compound & space group & case & method & remark & result & experiment \\
\hline
Ba2ZrRuO6 & Fm-3m & at 1.5 GPa & GGA-PBE & doubtful: the average over energy may be far from the value at the Fermi level itself, and can even change the other way & spin polarization near E_F -94.08 % & - \\
marcasite-type nickel diantimonide & - & - & GGA-PBEsol & - & lattice parameter along the a axis 5.145 Å; length of lattice vector b 6.281 Å; lattice parameter c 3.833 Å; mass density 8.103 g/cm3; nearest-neighbor distance averaged over all atoms 2.517 Å & a = 5.182, b = 6.317, c = 3.84 Å (diffraction, on the paper's own axes), density 8 g/cm³ (nisbite, calculated from X-ray cell) \\
Cs2Ti6V2O17 & C2/m, no. 12 & - & r²SCAN & - & maximum atom-resolved spin moment 1.020 μB & - \\
PbZnSeTe & Pmm2, no. 25 & using the CdZnSeTe cell parameters & PBE+D3(BJ) & without LO-TO splitting & highest-frequency Γ mode without LO–TO splitting 176 cm-1 & - \\
Zn2SiO4 & I-42d & -0.75% biaxial strain in the (001) plane & PET-OMat-S (machine-learned potential) & - & volume 12 Å^3/atom & unstrained Zn2SiO4 (R-3): volume 12.52 Å³/atom (diffraction) \\
TiSiC2 & P3m1, no. 156 & under biaxial strain of +1.2% in the (0001) plane & GGA-PBE & - & ε_⊥ (normal to the (0001) plane) -1.396 % & - \\
Pt2Si & I4/mmm & +1% biaxial strain in the (001) plane, other dimensions held & r²SCAN & - & density of states within about 0.2 eV of the Fermi energy 0.254 states/eV per atom; Fermi velocity averaged over the Fermi surface 10.47 10⁵ m/s; strain energy per atom 5.070 meV atom⁻¹; average of the two in-plane principal stresses (tension taken as positive) 5.107 GPa & - \\
Mo2Se3Te & P3m1 & - & LDA & - & average electron effective mass 0.50 m₀ & - \\
K2CdZnAs2 & P-6m2 & - & PET-OMat-S (machine-learned potential) & - & E_form -0.4 eV/atom & - \\
KLiTa2O6 & Pmm2, no. 25 & uniaxial [010] strain of +0.8% & GGA-PBE & - & strain energy per atom 0.739 meV atom⁻¹; tension-positive uniaxial stress 2.481 GPa & - \\
Y3Si6N11 & P4bm, no. 100 & P = 6 GPa & HSE06@PBE & - & calculated smallest direct gap 4.564 eV & - \\
AuBiSe2 & R-3m, no. 166 & - & PET-OMat-S (machine-learned potential) & - & volume 25 Å^3/atom & - \\
RbGeBr2I & P4/mmm, no. 123 & - & GGA-PBEsol & - & calculated band gap 0.4 eV & - \\
HfCrCN & R3m, no. 160 & P = 5 GPa & GGA-PBE & - & magnetic moment 0.6 μB per atom & - \\
Zn2SSe & P-4m2, no. 115 & under biaxial strain of +1% in the (001) plane & CHGNet 0.3.0+D3(BJ) (machine-learned potential) & - & strain energy per atom 0.406 meV atom⁻¹; average of the two in-plane principal stresses (tension taken as positive) 0.386 GPa & - \\
LaCu2 & P6/mmm, no. 191 & -1.5% (11-20) biaxial strain, out-of-plane dimension fixed & GGA-PBEsol & - & density of states within about 0.2 eV of the Fermi energy 0.596 states/eV per atom; Fermi velocity averaged over the Fermi surface 5.436 10⁵ m/s; strain energy per atom 4.784 meV atom⁻¹; average of the two in-plane principal stresses (tension taken as positive) -2.547 GPa & - \\
Mg3CdF8 & Cmmm, no. 65 & uniaxial [100] strain of +3% & GGA-PBEsol & - & average electron effective mass 0.56 m₀ & - \\
HfVO4 & P21/c, no. 14 & uniaxial [010] strain of -0.8% & GGA-PBEsol & - & magnetic moment 0.2 μB per atom & - \\
PbNaO2 & P4/mmm, no. 123 & - & MACE-MPA-0 (machine-learned potential) & - & G_VRH 48.45 GPa; Hill-averaged Young's modulus 120.7 GPa; C11 125.9 GPa; C12 55.65 GPa; C13 30.87 GPa; C33 238.7 GPa & - \\
SiSn & P63mc, no. 186 & - & GGA-PBE & doubtful: it includes the strain energy of another functional's geometry & relative total energy (Pmm2 phase taken as zero) -3.35 meV atom⁻¹ & - \\
β-diniobium nitride & - & -3.6% (0001) biaxial strain, out-of-plane dimension fixed & PET-OMat-S (machine-learned potential) & - & strain energy per atom 63.20 meV atom⁻¹; average of the two in-plane principal stresses (tension taken as positive) -22.55 GPa & - \\
α-quartz silicon dioxide & P3121, no. 152 & under biaxial strain of -1% in the (0001) plane & GGA-PBE & - & lattice parameter along the a axis 4.972 Å; lattice parameter c 5.531 Å; mass density 2.527 g/cm3; nearest-neighbor distance averaged over all atoms 1.635 Å; distance from oxygen to the closest atom in its first coordination shell 1.635 Å; maximum first-shell bond length around oxygen 1.639 Å & unstrained SiO2 (quartz, P3121): density 2.66 g/cm³ (specific gravity); unstrained SiO2 (α-quartz, P3121): a = 4.9, c = 5.397 Å (single crystal) \\
C3Si2 & R3m, no. 160 & - & GFN1-xTB (tight binding) & - & volume 10 Å^3/atom & - \\
FeCoPdNi & Pmmm, no. 47 & - & PET-OMat-S (machine-learned potential) & - & volume 12 Å^3/atom & - \\
PbTaGe2 & Pmm2, no. 25 & - & RPBE & - & Fermi velocity averaged over the Fermi surface 3.395 10⁵ m/s & - \\
TbMnIrAs2 & P4/nmm, no. 129 & - & GGA-PBE & - & volume 18 Å^3/atom & - \\
GaPO4 & I-4 & - & MACE-MPA-0 (machine-learned potential) & - & volume 16 Å^3/atom & GaPO4 (P3121): volume 12.74 Å³/atom (293 K, diffraction) \\
Fe2PtPd & Pmmm & - & GGA-PBEsol & - & E_form -0.1 eV/atom & - \\
PdNi3Sn2Si2 & Pm, no. 6 & under biaxial strain of -1.5% in the (001) plane & GGA-PBEsol & - & volume 15 Å^3/atom & - \\
La2O2Te (lanthanum oxytelluride) & I4/mmm, no. 139 & under biaxial strain of -1% in the (001) plane & GGA-PBE & - & ε_⊥ (normal to the (001) plane) 0.751 % & - \\
In2Ga3As5 & Imm2, no. 44 & under biaxial strain of -2.4% in the (001) plane & PET-OMAD-S (machine-learned potential) & - & strain energy per atom 7.743 meV atom⁻¹; average of the two in-plane principal stresses (tension taken as positive) -2.142 GPa & - \\
LaZn2 & Imma & - & GGA-PBEsol & - & E_form -0.4 eV/atom & formation enthalpy -101.1 kJ/mol (powder, 298 K, solution calorimetry in liquid tin) \\